orthorhombic Pd2B in Pnnm, -2.4% equibiaxial strain in (100) by DFT-LDA → D(E) averaged from about 0.2 eV below to about 0.2 eV above E_F 0.270 states/eV per atom
CuSnBi in F-43m, at 1.5 GPa by DFT (r2SCAN) → a-axis lattice constant 6.580 angstrom, calculated density 9.120 g/cm3, mean nearest-neighbor separation 2.849 angstrom, shortest Cu nearest-neighbour distance 2.849 angstrom, maximum first-shell Cu–neighbour separation r_max 2.849 angstrom, relative volume change -2.087 %
orthorhombic ordered Mg0.25Zn0.75O in Cmmm, -0.8% uniaxial strain parallel to [100] by DFT (r2SCAN) → maximum first-shell O–neighbour separation r_max 2.161 angstrom, mean transverse strain ε_trans 0.240 %
orthorhombic VNb5 in Cmmm by DFT (r2SCAN) → D(E) averaged from about 0.2 eV below to about 0.2 eV above E_F 1.525 states/eV per atom
monoclinic Pb4MgS4Se in C2/m by DFT-LDA → orientationally averaged effective hole mass (harmonic average) 0.165 m₀
hexagonal lithium monoboride in P63/mmc by r²SCAN+SOC → D(E) averaged from about 0.2 eV below to about 0.2 eV above E_F 0.146 states/eV per atom
orthorhombic Ir5Ta3 in Amm2 by DFT (PBEsol) → bulk modulus 316 GPa
B2Ga2Al3P7 in R3m, on the lattice of B2Ga2Al3As7 by DFT (r2SCAN) → mean nearest-neighbor separation 2.277 angstrom, P-site bond distance averaged over the first neighbor shell 2.355 angstrom
CdI2-type silicon(IV) sulfide by PBEsol+D3 → frequency of the lowest Γ-point optical mode (negative values denote imaginary frequencies) 237.0 cm-1
La2O3 in R-3 by DFT (PBEsol) → mean atomic volume 18.4 A^3/atom; vs measured: La2O3 (Ia-3): volume 18.62 Å³/atom (diffraction)
Au2Zn in Cmc21 by WC → D(E) averaged from about 0.2 eV below to about 0.2 eV above E_F 0.293 states/eV per atom
hexagonal Sc2AsSe in P63/mmc by HISS → theoretical bandgap 0.00 eV